Computed values

formula  symmetry  case  functional  remark  result  experiment
CuO  P42/mmc  -2.4% isotropic strain within the (001) plane  SevenNet-l3i5 (machine-learned potential)  -  E_strained − E_unstrained 7.184 meV atom⁻¹; average in-plane normal stress (+ tensile, − compressive) -4.362 GPa  -
ordered Mg0.5Zn0.5O  P-6m2  -1.5% isotropic strain within the (10-10) plane  PBEsol  -  unit-cell parameter c 4.212 angstrom; theoretical density 4.569 g/cm³; average distance from each atom to its closest neighbor 2.010 angstrom; smallest first-neighbour distance of oxygen 2.010 angstrom; largest O–ligand distance in the first coordination shell 2.106 angstrom; out-of-plane strain normal to (10-10) 1.838 %  -
CoAuCuIn  F-43m  -3.6% isotropic strain within the (110) plane  LDA  doubtful  average in-plane normal stress (+ tensile, − compressive) -12.92 GPa  -
hexagonal close-packed Na  -  -  PBEsol  -  density of states N(E) averaged over approximately EF ± 0.2 eV 0.467 states/eV per atom; ⟨vF⟩ 10.52 10⁵ m/s; intraband plasma frequency ωp (isotropic average) 6.042 eV; basal-plane Drude plasma energy ħω_p 6.039 eV; unscreened plasma frequency along c 6.046 eV; bulk resistivity × MFP, directional mean 13.92 10⁻¹⁶ Ω m²  Na (Im-3m): plasma energy = 5.91 eV (from optical plasma edge, core polarisation neglected), plasma energy = 5.7 eV (by fitting optical data)
Si-III  -  -  SCC-DFTB (tight binding)  -  V/N 18.5 Å^3/atom  volume = 18.26 Å³/atom (diffraction)
MgSnN2  P3m1  pressurized to 10 GPa  PET-OMAD-S (machine-learned potential)  without LO-TO splitting  top zone-centre optical mode 690 cm-1  -
W6MoN7  P-6m2  +3% isotropic strain within the (11-20) plane  optB86b-vdW  -  density of states N(E) averaged over approximately EF ± 0.4 eV 0.552 states/eV per atom  -
PbMg2SeTe2  Imm2  uniaxial [010] strain of +2%, laterally clamped  r²SCAN  -  E_strained − E_unstrained 2.233 meV atom⁻¹; longitudinal stress in uniaxial tension (+) or compression (−) 1.004 GPa  -
FeCoPtNi  Pm  uniaxially strained by -2.25% along [100]  PBEsol  -  largest Co–ligand distance in the first coordination shell 2.951 angstrom  -
LiWO3  Pm-3m  -  PBEsol  -  V/N 11.6 Å^3/atom  -
ordered ZnS0.5Se0.5  P-4m2  +0.5% isotropic strain within the (001) plane  PBEsol  -  electron band mass 0.12 m_e  -
AgNaHI  P4mm  -  revPBE  -  hole conductivity effective mass (directional harmonic mean) 0.511 m_e  -
HfTe2  P63/mmc  -  r2SCAN+D3(BJ)  -  V/N 30.9 Å^3/atom  -
NiFe  R-3m  -  PBEsol  -  density of states N(E) averaged over approximately EF ± 0.2 eV 0.981 states/eV per atom; ⟨vF⟩ 3.432 10⁵ m/s; spin polarization ratio near the Fermi energy -31.79 %; largest on-site spin moment 2.253 μB  Fe0.5Ni0.5 (alloy, Fm-3m): ordered moment = 2.54 μB (single crystal, for Fe, 300 K, disordered, neutron scattering)
Ta2SiC  P4/mmm  -  PBE  -  Debye temperature from elastic wave velocities 430.1 K  -
corundum-type Ga2O3  -  +1.5% isotropic strain within the (0001) plane  PBEsol  -  V/N 9.9 Å^3/atom  unstrained Ga2O3 (C2/m): volume = 10.44 Å³/atom (273 K, diffraction)